DFT results

[PBE] ordered Hf0.5Zr0.5O2(010) surface (P21/m), 3.6 Å film: electron affinity = 2.6 eV
[PBEsol] magnesium zinc sulfide (MgZn2S3) (P3m1), neutral magnesium vacancy defect (VMg), 24-atom cell: avg. 1NN radial relaxation around the defect (+ outward, − inward) = -0.101 Å, maximum host-atom displacement = 0.121 Å
[LDA] ordered Ga0.25Al0.75Sb(11-20) surface (R3m), 8.8 Å film (remark: doubtful: it includes the strain energy of another functional's geometry): specific surface energy = 0.7 J m-2
[HSE06] BrPTi, neutral phosphorus on the titanium site (PTi) in a sheet, 36-atom cell: calculated maximum bandgap in the neighbourhood of the Fermi energy = 1.118 eV, total magnetic moment per cell = 1 Bohr magnetons, maximum spin magnetic moment on a single atom = 0.127 Bohr magnetons
[LDA] 3R-NbS2, 2D sheet, 2 layers (remark: doubtful: the result may have an error that comes from the set-up or the analysis): vacuum work function = 6.4 eV
[r²SCAN] Cd2SiGeAs4 (I-4), neutral Si vacancy, 32-atom cell: avg. 1NN radial relaxation around the defect (+ outward, − inward) = -0.554 Å, maximum host-atom displacement = 0.632 Å
[PBE] Rh-Pt compound RhPt (P4/mmm), (110) facet, 3.8 Å film: electronic DOS in a window of about ±0.2 eV centered on the Fermi energy = 1.768 states/eV per atom
[LDA] Ir-Co-Ni-Al compound IrCo2NiAl4 (P4/mmm), palladium on the nickel site (PdNi), 1 in 4: electronic DOS in a window of about ±0.4 eV centered on the Fermi energy = 0.471 states/eV per atom, maximum spin magnetic moment on a single atom = 0.001 Bohr magnetons
[PET-OMat-S (machine-learned potential)] Ge6PbSi4Sn (P1): mean atomic volume = 25 Å3/atom
[HSE03] ordered Hf0.5Zr0.5Se2 (P21/m): calculated minimum direct energy gap = 0.795 eV
[PBEsol] ordered Ge0.5Si0.5O2 (Pc): mean atomic volume = 15 Å3/atom
[HSE06] tin nitride (Sn3N4) (P31c), gallium on the tin site (GaSn) (site 1 of 2), 1 in 12 (remark: doubtful): calculated maximum bandgap in the neighbourhood of the Fermi energy = 1.026 eV, total magnetic moment per cell = 1 Bohr magnetons [lab value: undoped Sn3N4 (γ, spinel, Fd-3m): band gap 1.55 eV]
[MACE-MPA-0 (machine-learned potential)] Ga2Al2SnO8 (C2/m), neutral Al vacancy, 39-atom cell, from the pure elements: formation enthalpy = 12.4 eV
[LDA] β-H2NiO2, 2D sheet, 2 layers: effective mass of electrons = 1.68 m₀
[rev-vdW-DF2] GeTeTh (I4/mmm), tin on the germanium site (SnGe), 25% Sn (remark: doubtful): electronic DOS in a window of about ±0.4 eV centered on the Fermi energy = 0.261 states/eV per atom
[PBE] sodium manganese nickel chloride (Na4MnNiCl8) (P2/m): maximum spin magnetic moment on a single atom = 4.462 Bohr magnetons, Na2MnCl4–Na2NiCl4 mixing energy (Pbam endmembers as reference) = 1.128 meV atom⁻¹
[PBEsol] ordered Hf0.75Zr0.25Se2, 2D sheet (remark: doubtful: it includes the strain energy of another functional's geometry): E_f = -1.3 eV per atom
[PBE] CsRbFCl (P4mm): mean atomic volume = 36 Å3/atom
[MACE-MPA-0 (machine-learned potential)] HgCd2S2Se (P3m1), (11-20) surface, 6.3 Å film: specific surface energy = 0.3 J m-2
[r²SCAN] ScInAl2N4 (I-4), Sn substituting for In, 1 in 4: calculated maximum bandgap in the neighbourhood of the Fermi energy = 2.644 eV, calculated HOMO-LUMO energy gap ΔEHL = 0.000 eV
[rev-vdW-DF2] titanium sulfide (TiS2) (P63/mmc), 2D sheet, 2 layers: IP = 6.7 eV
[PBE+D3(BJ)] GeTe4Zr (Cmc21): a = 3.973 Å, cell length b = 15.66 Å, c = 10.93 Å, volumetric mass density = 6.588 g cm⁻³, average nearest-neighbor distance ⟨dNN⟩ = 2.744 Å, average layer spacing d_avg = 7.829 Å [lab value: a = 3.986, b = 15.95, c = 11.021 Å (orthorhombic layered, single crystal XRD, on the paper's own axes)]
[PBEsol] ε-Au3In(001) surface, 10.3 Å film: average nearest-neighbor distance ⟨dNN⟩ = 2.836 Å, film thickness (nucleus to nucleus) = 8.391 Å, closest atom–atom distance = 2.816 Å
[r²SCAN] ordered In0.5Ga0.5S(100) surface (Pmn21), 3.8 Å film: specific surface energy = 0.4 J m-2